First-principles data

With DFT (PBE), we obtain for ordered Cd0.25Zn0.75O (space group P3m1) a calculated E_gap of 0.21 eV. As measured, Cd0.25Zn0.75O (alloy, P63mc) has a band gap of 2.46 eV (film, near-band-edge luminescence). Calculations on substitutional germanium on the phosphorus site (Ge_P) in Ag5PS4Cl2 (space group Amm2) (site fraction 1/4) with DFT (PBEsol) yield a substitution energy E_sub of 0.42 eV. With DFT (PBEsol), we obtain for the ordered Cd0.5Zn0.5Se (11-20) surface (space group R3m) (4.1 Å slab) a surface energy σ of 0.28 J/m2. With r2SCAN+D3(BJ), we obtain for a neutral tantalum antisite on the molybdenum site (Ta_Mo) (site 2 of 2) in TaMo2ReS8 (space group Pmm2) (24-atom cell, μi = μi(pure element)) a formation energy of -0.57 eV. With DFT-LDA, we obtain for a two-dimensional structure of rhombohedral CrBr3 (1-layer) an IP of 6.42 eV. With r2SCAN meta-GGA, we obtain for Ti substituting for V in C40 VSi2 (space group P6422) (16.7% Ti) a cell parameter a of 4.567 Å, a lattice constant c of 6.353 Å, a ⟨dNN⟩ (dopant site, 10-fold coordination) of 2.597 Å and an atomic volume change ΔΩ/Ω0 of 1.895 %. Calculations on C substituting for N (next to 3 Nb and 3 Ta) in TaNb3N4 (space group P-6m2) (1 in 16) with DFT (PBEsol) yield a density of states within about 0.4 eV of the Fermi energy of 0.234 states/eV per atom. With DFT (PBE), we obtain for the rock-salt NaBr (110) surface (space group Fm-3m) (4.2 Å slab) an IP of 6.19 eV.